First-principles data

CdHgZnSe3 [P3m1] by PET-OMat-S (machine-learned potential) => V/N 28.0 Å³ per atom
Pb3CdTe2Se2 [Cm], 1 + 1 superlattice by GFN1-xTB (tight binding) => V/N 27.6 Å³ per atom
In₃GaTe₂S₂ [P3m1] by PET-OMat-S+D3(BJ) (machine-learned potential) => V/N 29.3 Å³ per atom
TiSiC₂ [P6₃mc] by PBEsol => V/N 11.6 Å³ per atom
Ga₂AsP [P-4m2] by GFN1-xTB (tight binding) => V/N 23.2 Å³ per atom
Hg₂SeS [P3m1] by MACE-MPA-0 (machine-learned potential) => V/N 29.1 Å³ per atom
Ga₂NAs [P3m1] by PBEsol => V/N 16.6 Å³ per atom
wurtzite AlAs [P6₃mc] by r2SCAN => V/N 22.9 Å³ per atom; vs experimental value: AlAs (F-43m): volume = 22.67 Å³/atom (diffraction)
Re6GaIr [P4/mmm], 1 + 1 superlattice by PET-OMat-S (machine-learned potential) => V/N 14.9 Å³ per atom
YAgMg [P63/mmc] by r2SCAN => V/N 23.1 Å³ per atom; vs experimental value: YAgMg (P-62m): volume = 23.37 Å³/atom (diffraction)
CdHgTe₂ [P2], superlattice with a 1 + 1 repeat by PET-OMAD-S (machine-learned potential) => V/N 30.0 Å³ per atom
wurtzite AlSb [P6₃mc] by PBE => V/N 30.0 Å³ per atom; vs experimental value: AlSb (F-43m): volume = 28.86 Å³/atom (diffraction)
Pb₂SSe [Pmn2₁] by LDA => V/N 25.8 Å³ per atom
Cu₂ClBr [Pmc2₁] by PET-OMat-S (machine-learned potential) => V/N 21.4 Å³ per atom
CuAu-ordered Ga₂SbAs, superlattice with a 1 + 1 repeat by PBEsol => V/N 26.1 Å³ per atom
chalcopyrite AgAlSe₂ [I-42d] by PBEsol => V/N 24.1 Å³ per atom; vs experimental value: volume = 23.83 Å³/atom (diffraction)
CoPt [P4/mmm], superlattice with a 3 + 3 repeat by PBE => V/N 13.5 Å³ per atom
In₂AlGaAs₂Bi₂ [Pmm2], superlattice with a 2 + 2 repeat by PET-MAD-S 1.6 (machine-learned potential) => V/N 30.1 Å³ per atom
Zn₂SeTe [Pmn2₁] by optB88-vdW => V/N 27.2 Å³ per atom
Na₂Bi₂S₃Te [Cm] by LDA => V/N 24.8 Å³ per atom
MgZnO2 [P3m1] by PBEsol => V/N 11.9 Å³ per atom
Ba2ZrTiO6 [P4/mmm], 2 + 2 superlattice by PET-OMat-S (machine-learned potential) => V/N 14.2 Å³ per atom
Sc₂TaNbAuAg [Cm], superlattice with a 1 + 1 repeat by PBE => V/N 19.3 Å³ per atom
K₂SnGeSb₂ [P3m1], superlattice with a 2 + 2 repeat by PET-OMAD-S (machine-learned potential) => V/N 33.4 Å³ per atom
MgCdZn₂Te₄ [P3m1], superlattice with a 2 + 2 repeat by PET-OMAD-S (machine-learned potential) => V/N 30.8 Å³ per atom
2H-WSe2 [P63/mmc] by PET-OMat-S+D3(BJ) (machine-learned potential) => V/N 20.0 Å³ per atom; vs experimental value: volume = 20.15 Å³/atom (diffraction)
CdMgTe₂ [I-42d] by PBEsol => V/N 33.8 Å³ per atom
FePdNiPt [P4/mmm], 1 + 1 superlattice by MACE-MPA-0 (machine-learned potential) => V/N 13.8 Å³ per atom
Pb₂Sn₂S₂TeSe [Pc], superlattice with a 2 + 2 repeat by PBEsol => V/N 27.1 Å³ per atom
Al₂SbAs [P-4m2], superlattice with a 1 + 1 repeat by PBEsol => V/N 26.7 Å³ per atom
TaSnC₂ [P6₃mc] by PET-MAD-S 1.6 (machine-learned potential) => V/N 15.1 Å³ per atom
ZrSSe [I212121] by PBE => V/N 35.1 Å³ per atom